Simulation summary

- SrFe₂PdO₅ (P4/mbm, tetragonal): DFT-r2SCAN net moment 0.00 μB/atom
- RbFe₂F₆ (Imma, orthorhombic): DFT-PBE density 3.52 g/cm³, energy above competing phases -38 meV/atom, cohesive energy 4.27 eV/atom, states at Fermi level 0.90 per eV per atom
- NaBiO2 (Fdd2): r2SCAN+rVV10 volume 15.0 Å³/atom; vs experimental value: NaBiO2 (C2/c): volume = 15.60 Å³/atom (diffraction)
- Na3Fe2N4 (P-1): DFT-r2SCAN density 3.38 g/cm³, energy above competing phases 99 meV/atom, cohesive energy 3.62 eV/atom
- Cu2MgSnS4 (I-4): DFT-r2SCAN net moment 0.00 μB/atom
- RbKO2 (Imm2): DFT-HSE06 theoretical band gap 3.61 eV
- Mg₅SnTe₃ (R3m, rhombohedral): DFT-HSE06 theoretical least direct gap 1.22 eV
- ZnMn(CO₃)₂ (R3̄, rhombohedral): r2SCAN+U volume 9.8 Å³/atom